Na<sub>2</sub>TaNO<sub>6</sub> in R32, rhombohedral was studied in GGA-PBEsol, where its electron effective mass equals 2.00 electron masses. CsPbCl<sub>3</sub> in Amm2, orthorhombic was studied in GGA-PBEsol, where its formation energy equals -1.57 eV per atom. Within DFT-LDA, a sheet of GaTe (-2% biaxial strain in its plane) is found to have an electron effective mass of 0.27 electron masses. Ag<sub>5</sub>CuSn<sub>2</sub> in Pm, monoclinic was studied in PBE+D3, where its formation energy equals 0.00 eV per atom. HfNbCN in R3m (-1.5% uniaxial strain along [1-100]) was studied in GGA-PBE, where its volume equals 11.5 Å³ per atom. Within r²SCAN, PdNi<sub>3</sub>Ge<sub>2</sub>Si<sub>2</sub> in Pm, monoclinic (under biaxial strain of +1.5% in the (010) plane) is found to have a density of states within about 0.2 eV of the Fermi level of 0.292 states/eV per atom, an energy relative to the unstrained cell of 3.091 meV/atom and a mean in-plane stress, positive in tension of 1.906 GPa. In the lab, BaSnO3 (cubic perovskite, Pm-3m) shows a bulk modulus of 176 GPa (powder, 300 K, high-pressure synchrotron x-ray diffraction). BaSnO<sub>3</sub> in Pm-3m, cubic (cell parameters taken from BaFeO<sub>3</sub>) was studied in GGA-PBEsol, where its bulk modulus equals 328 GPa. Ga3TeSe2 in Cm was studied in MACE-MPA-0+D3(BJ) (machine-learned potential), where its bulk modulus equals 34 GPa.